Calculated properties

[DFT-PBE] wurtzite gallium mononitride: formation energy per atom = -0.40 eV atom⁻¹; vs experiment: formation enthalpy -160 kJ/mol (298 K, thermochemical tables)
[DFT-PBE] In2GaP2As [Cm]: formation energy per atom = -0.24 eV atom⁻¹